First-principles data

crystal & symmetry & system & method & remark & result & lab value \\
\hline
C6H14Fe2N4O4Se2 & P-1 & - & HISS & - & calculated E$_{gap}$ 2.62 eV & - \\
C$_{14}$H$_{12}$N$_{2}$S$_{4}$ & P$\bar{1}$, no. 2 & - & HSE06+D3(BJ) & - & calculated minimum direct band gap 1.605 eV; hole effective mass m$_{h}$* harmonically averaged over directions 3.928 m0 & - \\
AuCuIn$_{2}$ & P3m1, no. 156 & - & DFT-LDA & - & electronic DOS in a window of about ±0.2 eV centered on the Fermi energy 0.401 states/eV per atom & - \\
Sc$_{4}$RuCo & I422, no. 97 & - & SevenNet-l3i5 (machine-learned potential) & - & volume per atom 19.7 Å3/atom & - \\
Pd$_{7}$Ge & Fm$\bar{3}$m, no. 225 & - & DFT-LDA & - & electronic DOS in a window of about ±0.2 eV centered on the Fermi energy 1.321 states/eV per atom & - \\
CsInBiH & P3m1 & - & r²SCAN+rVV10 & - & bulk modulus 22 GPa & - \\
manganese tetraboride (MnB$_{4}$) & Pnnm, no. 58 & - & PET-OMat-S (machine-learned potential) & - & volume per atom 7.2 Å3/atom & MnB4 (C2/m): volume = 7.33 Å³/atom (diffraction) \\
21R-silicon carbide & - & +2.25% shear strain between [1-100] and [11-20] & r2SCAN meta-GGA & - & hole effective mass m$_{h}$* harmonically averaged over directions 0.651 m0; strain energy E$_{s}$ 3.384 meV atom⁻¹; shearing stress (τ) 4.666 GPa & unstrained SiC (6H, P63mc): hole mass = 1 m_e \\
C28H14Cl2N4 & P-1 & +2.25% biaxial strain in the (001) plane & CAM-B3LYP & doubtful: the k-mesh, or the interpolation on it, may be too coarse & calculated minimum direct band gap 1.715 eV & - \\
Fe3AlInSi3 & P-1 & -1% biaxial strain in the (001) plane & PBEsol0 & doubtful & calculated minimum direct band gap 1.554 eV & - \\
CoAsO$_{4}$ & Pnc2, no. 30 & - & r²SCAN+rVV10 & doubtful: two programs disagree under rev-vdW-DF2 & mean nearest-neighbour (NN) spacing 1.822 Å & - \\
Au$_{4}$Ag$_{2}$Cd$_{3}$ & C2/m, no. 12 & - & HSE12s & - & volume per atom 18.9 Å3/atom & - \\